DFT results

rutile germanium dioxide
functional: rSCAN
remark: without LO-TO splitting
ω_max(Γ): 872 cm^-1
experiment: highest zone-centre phonon = 870 cm⁻¹ (rutile, single crystal, nonpolarized backscattering Raman)

tellurium-I, -1% biaxial strain in the (0001) plane
functional: PBE
cell length a: 4.470 Å
c-axis lattice parameter: 5.993 Å
crystallographic density D_x: 6.130 g cm⁻³
mean distance to the closest neighbouring atom: 2.898 Å
shortest Te nearest-neighbour distance: 2.898 Å
maximum first-shell bond length around tellurium: 2.898 Å
experiment: unstrained Te (A8, P3121): a = 4.46, c = 5.93 Å; unstrained Te (hexagonal (trigonal symmetry), P3121): density = 6.24 g/cm³ (298 K)

BaGa2Si2O8 (P-3, No. 147)
functional: PBEsol
cell volume per atom: 15.2 Å^3/atom
experiment: BaGa2Si2O8 (C2/c): volume = 14.71 Å³/atom (diffraction)

Ga2Ni2Sn (P4/mbm, No. 127)
functional: SevenNet-0 (machine-learned potential)
remark: without LO-TO splitting
ω_max(Γ): 231 cm^-1

rutile tin dioxide, +1.5% uniaxial strain along [100], other dimensions held
functional: PBEsol
mean distance to the closest neighbouring atom: 2.072 Å
shortest O nearest-neighbour distance: 2.072 Å
maximum first-shell bond length around oxygen: 2.079 Å

CuAu-ordered copper indium diselenide, -2% biaxial strain in the (001) plane
functional: rSCAN
theoretical band gap E_g: 0.00 eV
experiment: unstrained CuInSe2 (chalcopyrite, I-42d): band gap = 1.04 eV (300 K)

InBN2 (Cm)
functional: LDA
near-Fermi-level density of states (DOS, window half-width ≈ 0.4 eV): 0.072 states/eV per atom

LiTaO3 (P4/mbm)
functional: PBEsol
polycrystalline shear modulus in the Voigt-Reuss-Hill approximation: 106.8 GPa
E_Hill: 262.1 GPa
relative energy E_rel (reference: R3c structure): 90.55 meV per atom
experiment: LiTaO3 (R3c): Young's modulus = 200 GPa (approximate value); LiTaO3 (trigonal, R3c): shear modulus = 92.02 GPa (298 K, Hill average of single-crystal elastic constants)

BaGeO3 (Amm2)
functional: MACE-MPA-0 (machine-learned potential)
formation energy from the elements: -2.23 eV/atom

wurtzite beryllium selenide
functional: TASK
theoretical band gap E_g: 4.52 eV
experiment: BeSe (F-43m): band gap = 4.2 eV

Pb2InNbO6 (Amm2)
functional: r2SCAN
remark: doubtful: it includes the strain energy of another functional's geometry
formation energy from the elements: -2.00 eV/atom

SnSi4 (R-3m, No. 166), -1.2% biaxial strain in the (10-10) plane
functional: PBE
energy difference ΔE with respect to the unstrained lattice: 3.493 meV per atom
direction-averaged in-plane stress σ_ip (positive for tension): -1.980 GPa